AuSnSb2 (Cmmm), at 0.5 GPa
functional: DFT (r2SCAN)
volume: 25.6 Å3/atom

cubic TaNi5 (F-43m), +1.2% uniaxial deformation along [111]
functional: HSEsol
volume: 11.2 Å3/atom

hexagonal Ti4Al3 (P6/mmm)
functional: DFT (LDA)
volume: 15.5 Å3/atom

orthorhombic copper carbodiimide (Cmcm)
functional: PET-OMat-S (machine-learned potential)
volume: 10.3 Å3/atom
experiment: volume = 10.86 Å³/atom (diffraction)

tetragonal MgRhNi2C (P4/mmm)
functional: DFT (r2SCAN)
volume: 11.6 Å3/atom

trigonal CaVZnF6 (P312), (0001) in-plane biaxial strain of +3.6%
functional: AM05
volume: 13.6 Å3/atom

cubic Cs2KMoBr6 (Fm-3m)
functional: DFT (r2SCAN)
volume: 37.2 Å3/atom

monoclinic Au2AgZn (Pm)
functional: hybrid DFT (HSE06)
volume: 16.9 Å3/atom

tetragonal MgTaCo2 (P4/mmm)
functional: DFT (r2SCAN)
volume: 14.3 Å3/atom

monoclinic Cu2InGaSe3S (Cm)
functional: PET-OMat-S (machine-learned potential)
volume: 23.0 Å3/atom

In2WO6 (P-31m)
functional: HSE12+SOC
volume: 11.7 Å3/atom

MgAg2GeS4 (P-42m)
functional: DFT (PBEsol)
volume: 21.8 Å3/atom

trigonal Ga4In2PSb5 (P3m1), (11-20) in-plane biaxial strain of -2.4%
functional: DFT (PBEsol)
volume: 28.2 Å3/atom

monoclinic ScInGa2N4 (P2/m), +1% uniaxial deformation along [001]
functional: DFT (r2SCAN)
volume: 10.8 Å3/atom

BiAlF6 (R-3)
functional: DFT (r2SCAN)
volume: 13.8 Å3/atom

Ga6PAs3Sb2 (P3m1)
functional: GAM
volume: 26.4 Å3/atom